Calculated properties

PBEsol gives cubic Rb (Im-3m) a theoretical energy gap of 0.0 eV. Measurements on Rb (Im-3m) find a band gap of 0 eV (a metal, no gap).

r²SCAN predicts that monoclinic Lu2BiAsO8 (C2) has a low-frequency dielectric constant of 18.